Simulation summary

According to DFT-PBEsol, Mo (molybdenum) (space group Im-3m) has a volume of 15 Å³/atom. Experimentally, it has a volume of 15.58 Å³/atom (diffraction).
At the RPBE level, the (010) facet of ordered In0.5Ga0.5N (space group Cm) (5.0 Å thick film) shows a calculated E_gap of 0.7 eV. As measured, In0.5Ga0.5N (alloy, wurtzite, P63mc) has a band gap of 1.75 eV (film, 295 K, optical absorption).